Measurements on SiS2 (Ibam) find a formation enthalpy of -250 kJ/mol, or -0.88 eV/atom (298 K, thermochemical tables).
Task: estimate the r²SCAN result for orthorhombic SiS2 in Ibam, #72.
Answer: heat of formation -0.76 eV atom⁻¹

Q: What does r²SCAN give for Cu6Al5 intermetallic in Cmm2, #35?
A: The heat of formation is -0.22 eV atom⁻¹.

Q: What does r²SCAN give for Ta4Nb3Mo2 in P-1?
A: The heat of formation is -0.07 eV atom⁻¹.

Q: What does HSE06+D3 give for Pb16O15Te in P1, #1 (treated as non-magnetic)?
A: The heat of formation is -0.94 eV atom⁻¹.

Q: What does r2SCAN+rVV10 give for La8Te2S2I5 in P-3m1, #164?
A: The heat of formation is -1.72 eV atom⁻¹.

Q: What does r²SCAN give for titanium platinum fluoride (Ti18Pt42F) in C2/m, #12 (treated as non-magnetic)?
A: The heat of formation is -0.92 eV atom⁻¹.

Q: What does HSE give for CaZnSeS in P3m1, #156?
A: The heat of formation is -1.41 eV atom⁻¹.

Q: What does HSE give for TiNbSbO6 in Cc, #9?
A: The heat of formation is -2.49 eV atom⁻¹.

Task: estimate the r2SCAN+rVV10 result for Pb4SCl6 in Cm, #8.
Answer: heat of formation -1.30 eV atom⁻¹

Task: estimate the r2SCAN+rVV10 result for La3SbTe2 in Immm, #71.
Answer: heat of formation -1.77 eV atom⁻¹

Task: estimate the r²SCAN result for lanthanum germanide (LaGe) in Cmcm, #63.
Answer: heat of formation -0.94 eV atom⁻¹

Task: estimate the r²SCAN result for TaCuGa2 intermetallic in P4/mmm, #123.
Answer: heat of formation -0.20 eV atom⁻¹

Task: estimate the r²SCAN result for Sc2TeO6 in P321.
Answer: heat of formation -2.70 eV atom⁻¹

Q: What does r2SCAN+U give for radium vanadium oxide (RaV4O10) in P-1, #2?
A: The heat of formation is -2.59 eV atom⁻¹.

Q: What does GGA-PBEsol give for SrNi2Ge in P63/mmc?
A: The heat of formation is -0.43 eV atom⁻¹.

Q: What does r²SCAN give for Nb4AlC3 MAX phase (treated as non-magnetic)?
A: The heat of formation is -0.65 eV atom⁻¹.

Q: What does r²SCAN give for VCo intermetallic in Pm-3m, #221 (treated as non-magnetic)?
A: The heat of formation is 0.15 eV atom⁻¹.

Task: estimate the r²SCAN result for cobalt aluminum carbide (Co4Al20C) in P-42m, #111 (treated as non-magnetic).
Answer: heat of formation -0.14 eV atom⁻¹

Task: estimate the r2SCAN+D4 result for lanthanum telluride (La2Te5) in Cmcm, #63.
Answer: heat of formation -1.42 eV atom⁻¹

Task: estimate the r²SCAN result for Sr5Pt2Zn5 in Cmcm.
Answer: heat of formation -0.50 eV atom⁻¹

Task: estimate the r²SCAN result for BaGaF5 in P212121.
Answer: heat of formation -3.53 eV atom⁻¹

Task: estimate the r²SCAN result for Ba3Sn2 intermetallic in P43212, #96.
Answer: heat of formation -0.80 eV atom⁻¹

Task: estimate the r²SCAN result for YAgSn intermetallic in P63mc, #186.
Answer: heat of formation -0.67 eV atom⁻¹

Q: What does r2SCAN+rVV10 give for lead silicide (PbSi7) in P-43m, #215?
A: The heat of formation is 0.17 eV atom⁻¹.